Calculated properties

compound	space group	system	theory	remark	atomic volume [Å3/atom]	measured
LaYCo intermetallic	Immm	+1.6% uniaxial strain along [100]	HSE	-	26.4	-
Hf3ZrCN3	Pmmm	-	r²SCAN+SOC	-	11.9	-
In3BP4	Pmm2	-	GGA-PBEsol	-	21.2	-
In4Sb3As	P3m1	-	GGA-PBEsol	-	33.0	-
2H-AgAlO2	-	-	r²SCAN	-	11.0	volume 11.09 Å³/atom (diffraction)
In2GaAlP4	Pm	-3% uniaxial strain along [010]	SCAN+rVV10	-	22.3	-
Cd3ZnIn2 intermetallic	P4/mmm	-	r²SCAN+SOC	-	21.9	-
LiHfPtIn intermetallic	F-43m	-	PET-OMAD-S (machine-learned potential)	-	16.7	-
scandium silver oxide (ScAgO)	P4/nmm	-	MACE-MPA-0 (machine-learned potential)	-	16.1	-
BaAu2SiTe3Se	P1	-	r²SCAN	-	32.3	-
niobium vanadium carbide (NbVC)	P4/nmm	-	optB86b-vdW	-	12.2	-
MnPd2Pb intermetallic	Fm-3m	-1.2% biaxial strain in the (001) plane	r²SCAN	-	17.3	-
Ce2O2Se	P-3m1	-	MACE-MPA-0 (machine-learned potential)	-	19.3	-
HfIr5Al4	P4/mmm	-	HSE	-	14.1	-
scheelite-type BaWO4	-	-	r²SCAN	-	16.8	-
beryllium lithium bromide (BeLi2Br4)	I-42m	-	TM	-	24.9	-
As4Te3	R-3m	at 1.5 GPa	rVV10	-	26.6	-
CaZnCdGaAl	C2	-	PET-OMat-S (machine-learned potential)	-	21.3	-
CaClBr	P21/m	-	r²SCAN	-	28.4	-
VCuAu2	I-4m2	-	MACE-MPA-0 (machine-learned potential)	not the ground state	15.7	-
MgZrIrIn intermetallic	F-43m	+1.5% biaxial strain in the (001) plane	LAK	-	18.7	-
thortveitite-type Sc2Ge2O7	C2/m	-0.75% biaxial strain in the (100) plane	MS1	-	12.6	-
CuAu4Sn intermetallic	C2/m	-	GGA-PBEsol	-	17.2	-
titanium zinc aluminum nitride (Ti4ZnAlN2)	P-6m2	-	PET-OMat-S (machine-learned potential)	-	13.3	-
Hf2N2O	I4/mmm	-	HSE	-	17.3	-
copper cadmium tin sulfide (Cu2CdSnS4)	I-4	-	GGA-PBEsol	-	20.7	-
BaSr2Ga4O9	R32	-	MACE-MPA-0+D3(BJ) (machine-learned potential)	-	12.5	-
lead aluminum tantalum oxide (Pb2AlTaO6)	R-3	-	GGA-PBEsol	-	12.0	-
SnGe4Si	Imm2	at 3 GPa	HSE	-	23.3	-
V4ReMo3 intermetallic	Fmmm	-	r²SCAN	-	14.3	-
AgAlSe2	P-4m2	+0.75% biaxial strain in the (001) plane	PET-OMAD-S (machine-learned potential)	-	24.2	unstrained AgAlSe2 (I-42d): volume 23.83 Å³/atom (diffraction)
Mg2HfZr7Zn2 intermetallic	I4mm	-	MS1	-	21.7	-